- BaCu₂SnS₄ [P3₁21]: HSE06 hybrid DFT calculated VBM–CBM gap 1.64 eV; vs measured: band gap 1.96 eV (powder)